- B5P3As2 (space group R3m), +3% biaxial strain in the (0001) plane: SCAN mean electron mass 0.34 electron masses
- Pb2ZrNbO6 (space group P4mm): MACE-MPA-0 (machine-learned potential) shear modulus (Hill average) 22.64 GPa, Young's modulus (Hill average) 63.44 GPa, energy relative to the P4/mmm structure -28.62 meV/atom
- wurtzite CdSe (space group P63mc): GGA-PBE computed smallest direct gap 0.534 eV [experimental value: band gap = 1.7 eV (bulk)]
- Y6GaAlN8 (space group P3m1): MACE-MPA-0 (machine-learned potential) bulk modulus 99 GPa
- Ruddlesden-Popper strontium orthostannate (space group I4/mmm), +2% biaxial strain in the (001) plane: r²SCAN computed band gap 3.3 eV [experimental value: unstrained Sr2SnO4 (Cmce): optical gap = 4.6 eV (roughly, at an unstated temperature, by optical absorption)]
- fcc ruthenium metal: PW91 density of states within about 0.2 eV of the Fermi level 1.028 states/eV per atom, mean Fermi velocity 7.133 10⁵ m/s
- tantalum(IV) sulfide, 2D sheet, +1% biaxial strain in its plane: GGA-PBEsol work function 6.0 eV
- tin(IV) selenide (space group P63/mmc): PBE+D3(BJ) energy of formation -0.2 eV per atom [experimental value: SnSe2 (P-3m1): formation enthalpy = -0.43 eV/atom (298 K, thermochemical tables)]
- FeNbSe4 (space group P-6m2), -1.2% biaxial strain in the (0001) plane: DFT-LDA net moment 0.2 μB per atom
- Zr2TiPtSi4 (space group Pm): GGA-PBEsol (remark: doubtful: the average over energy may be far from the value at the Fermi level itself, and can even change the other way) density of states within about 0.2 eV of the Fermi level 0.508 states/eV per atom
- ordered Cd0.25Mg0.75O (space group Cm): PW91 mean electron mass 0.27 electron masses
- Na3Cl2I (space group P-3m1), +2.4% biaxial strain in the (0001) plane, other dimensions held: GGA-PBE (remark: without LO-TO splitting) top optical phonon 199 cm⁻¹
- SrTiB4C4 (space group P4/m): PET-OMAD-S (machine-learned potential) energy of formation -0.1 eV per atom
- B6N5P (space group R32): rev-vdW-DF2 lattice constant a 4.573 Å, lattice constant c 20.47 Å, density 2.229 g/cm³, mean distance to the nearest neighbour 1.501 Å, shortest distance from B to its first shell of neighbours 1.425 Å, longest distance from B to its first shell of neighbours 1.525 Å
- ordered Sc0.75In0.25N (space group R-3m): r²SCAN volume 12 Å³ per atom
- rock-salt titanium mononitride (space group Fm-3m), +1.5% biaxial strain in the (110) plane, other dimensions held: GGA-PBE lowest optical phonon at the zone centre (negative if imaginary) 459.6 cm⁻¹
- CrN (space group I4/mmm), -4.5% biaxial strain in the (001) plane: GGA-PBEsol net moment 0.0 μB per atom
- wurtzite gallium(III) phosphide: PET-OMat-S (machine-learned potential) lowest optical phonon at the zone centre (negative if imaginary) 69.93 cm⁻¹
- MnNi3F8 (space group P2/m): GGA-PBEsol lattice constant a 4.684 Å, lattice constant b 3.090 Å, lattice constant c 9.363 Å, density 4.692 g/cm³, mean distance to the nearest neighbour 1.997 Å, β of the conventional cell 90.28 °
- TlNaSn2I6 (space group P4/mmm): GGA-PBEsol energy of formation -0.7 eV per atom
- NiSi2 (space group Fm-3m), -3% uniaxial strain along [001]: PET-OMAD-S (machine-learned potential) volume 13 Å³ per atom [experimental value: unstrained NiSi2 (Fm-3m): volume = 13.17 Å³/atom (diffraction)]
- Sr2TiSnO6 (space group Fm-3m), -1% biaxial strain in the (001) plane: r²SCAN computed band gap 3.6 eV
- ordered WS0.25Se1.75 (space group P3m1), -2% uniaxial strain along [11-20]: PBE+D3(BJ) volume 19 Å³ per atom
- GeBi2Sb2Te7 (space group P3m1), +1.5% biaxial strain in the (0001) plane: rev-vdW-DF2 energy relative to the unstrained cell 2.875 meV/atom, mean in-plane stress, positive in tension 0.950 GPa
- Hf2P3I3 (space group Pm), -1% biaxial strain in the (001) plane: PBE+D3(BJ) longest distance from P to its first shell of neighbours 2.211 Å, strain normal to the (001) plane 0.622 %
- Li13Al5 (space group P-3m1): GGA-PBEsol computed band gap 0.0 eV
- lithium indium selenide (space group P3m1): SCAN (remark: doubtful: it includes the strain energy of another functional's geometry) energy of formation -0.9 eV per atom
- Mg3Zn3W2N8 (space group Pm), +3% biaxial strain in the (001) plane, other dimensions held: GGA-PBEsol hole mass (harmonic mean over directions) 1.325 m_e, energy relative to the unstrained cell 20.58 meV/atom, mean in-plane stress, positive in tension 8.467 GPa
- BaSr2Ti3O9 (space group P-3m1), -2% biaxial strain in the (0001) plane: MACE-MPA-0 (machine-learned potential) energy relative to the unstrained cell 11.96 meV/atom, mean in-plane stress, positive in tension -7.836 GPa
- KCu2TaSe4 (space group Ama2), -2% biaxial strain in the (010) plane: r²SCAN volume 26 Å³ per atom [experimental value: unstrained KCu2TaSe4 (Ama2): volume = 25.52 Å³/atom (diffraction)]
- In2B3N3P2 (space group Cm), at 5 GPa: GLLB-SC computed band gap 1.2 eV
- AuSn8Sb (space group C222), -2.4% biaxial strain in the (001) plane, other dimensions held: PET-OMAD-S (machine-learned potential) energy relative to the unstrained cell 11.79 meV/atom, mean in-plane stress, positive in tension -3.154 GPa